Computed values

BaLaCuTe3 in Pnma
functional: HSE06
theoretical minimum direct band gap: 1.19 eV
theoretical band gap including spin-orbit coupling: 1.01 eV

BaSi5BO2N7 in P1
functional: HSE06
theoretical minimum direct band gap: 5.79 eV
theoretical band gap including spin-orbit coupling: 5.44 eV

chalcopyrite silver aluminum selenide
functional: HSE06
theoretical minimum direct band gap: 2.31 eV
theoretical band gap including spin-orbit coupling: 2.26 eV
measured: band gap = 2.7 eV (powder, diffuse reflectance), band gap = 2.55 eV

LaP3N6 in Pa-3
functional: HSE06
theoretical minimum direct band gap: 4.77 eV

MoWS4 in P-6m2
functional: HSE06
theoretical minimum direct band gap: 1.86 eV
theoretical band gap including spin-orbit coupling: 1.41 eV
measured: Mo0.5W0.5S2 (alloy, P63/mmc): smallest direct gap = 1.86 eV (300 K, A exciton transition energy, exciton binding not added); MoWS4 (alloy, P63/mmc): band gap = 1.4 eV (photoluminescence at ambient conditions)

CuPb4Cs3F12 in P2/m
functional: PBE0
theoretical minimum direct band gap: 5.32 eV
theoretical band gap including spin-orbit coupling: 4.28 eV
crystallographic density Dx: 5.50 g/cc
ΔE vs. competing phases: 42 meV/atom

Sc2S3 in C2/m
functional: HSE06
theoretical minimum direct band gap: 2.34 eV
measured: Sc2S3 (Fddd): band gap = 2.53 eV (powder, diffuse reflection spectroscopy)

K2Sn2W3O12 in I213
functional: HSE06
theoretical minimum direct band gap: 4.52 eV
theoretical band gap including spin-orbit coupling: 4.35 eV

Zn2PdO4 in P4122
functional: HSE06
theoretical minimum direct band gap: 3.01 eV

K2SeS4 in P212121
functional: HSE06+D3
theoretical minimum direct band gap: 2.46 eV
theoretical band gap including spin-orbit coupling: 2.46 eV
crystallographic density Dx: 2.58 g/cc
ΔE vs. competing phases: 39 meV/atom

AlLu3O6 in Cmc21
functional: HSE06
theoretical minimum direct band gap: 5.83 eV
theoretical band gap including spin-orbit coupling: 5.72 eV

Zr2GeSeS4 in P3m1
functional: HSE06
theoretical minimum direct band gap: 1.54 eV
theoretical band gap including spin-orbit coupling: 0.92 eV
crystallographic density Dx: 3.59 g/cc
ΔE vs. competing phases: 20 meV/atom

HfO2 in R-3
functional: HSE06
theoretical minimum direct band gap: 6.17 eV
measured: HfO2 (phase not stated): smallest direct gap = 5.9 eV

AgLi2Sb in Cmcm
functional: r2SCANh
theoretical minimum direct band gap: 0.86 eV
crystallographic density Dx: 4.89 g/cc
ΔE vs. competing phases: 45 meV/atom

Ta2Y2O5N2 in I4122
functional: HSE06
theoretical minimum direct band gap: 3.83 eV
theoretical band gap including spin-orbit coupling: 3.72 eV
measured: Ta2Y2O5N2 (Fd-3m): band gap = 2.2 eV (approximate value)

Bi2SrO4 in P42/mbc
functional: HSE06
theoretical minimum direct band gap: 3.68 eV

SnGeTe2 in R3m
functional: HSE06
theoretical minimum direct band gap: 0.76 eV

Cu2SiTe3 in Cc
functional: HSE06
theoretical minimum direct band gap: 1.06 eV
theoretical band gap including spin-orbit coupling: 0.82 eV
crystallographic density Dx: 5.66 g/cc
ΔE vs. competing phases: -5 meV/atom
measured: Cu2SiTe3 (cubic, F-43m): density = 5.69 g/cm³ (calculated from X-ray cell)

Ni2K2Si2O7 in P-31m
functional: r2SCAN+U
theoretical minimum direct band gap: 4.33 eV

Sn4Ca12NaSbTe18 in P4mm
functional: HSE06
theoretical minimum direct band gap: 0.95 eV
theoretical band gap including spin-orbit coupling: 0.82 eV

B5C2N5 in Pmma
functional: HSE06
theoretical minimum direct band gap: 2.42 eV

SnGeSe2 in R3m
functional: r2SCAN+rVV10
theoretical minimum direct band gap: 0.36 eV

BaSi2O5 in Cmce
functional: HSE06
theoretical minimum direct band gap: 5.90 eV

ZnLuAsO in R-3m
functional: HSE06
theoretical minimum direct band gap: 1.17 eV
theoretical band gap including spin-orbit coupling: 0.98 eV
crystallographic density Dx: 8.12 g/cc
ΔE vs. competing phases: 37 meV/atom